First-principles data

Formula & Space group & Theory & Result & observed \\
\hline
GaNbO$_{4}$ & I-4m2 & DFT (PBEsol) & cell parameter a 3.812 angstrom; c 10.04 angstrom; ρ$_{calc}$ 5.159 g cm⁻³; average nearest-neighbour interatomic distance 1.963 angstrom; shortest interatomic contact 1.955 angstrom & - \\
Sc$_{2}$GeHfO$_{7}$ & Cm & DFT (r2SCAN) & cell parameter a 6.602 angstrom; b 8.788 angstrom; c 5.233 angstrom; ρ$_{calc}$ 5.060 g cm⁻³; average nearest-neighbour interatomic distance 1.876 angstrom; angle β between the conventional lattice vectors a and c 101.6 deg & - \\
SnGe2SeTe2 & P3m1 & DFT (PBEsol) & cell parameter a 4.161 angstrom; c 10.42 angstrom; ρ$_{calc}$ 6.357 g cm⁻³; average nearest-neighbour interatomic distance 2.867 angstrom; shortest interatomic contact 2.733 angstrom & - \\
GeS$_{2}$ & P4$_{2}$/nmc & PBE+D3(BJ) & cell parameter a 3.482 angstrom; c 10.81 angstrom; ρ$_{calc}$ 3.464 g cm⁻³; average nearest-neighbour interatomic distance 2.248 angstrom; average interlayer spacing 5.405 angstrom & a = 3.469, c = 10.975 Å (powder, Rietveld refinement); GeS2 (orthorhombic, Fdd2): density = 2.94 g/cm³ (287 K) \\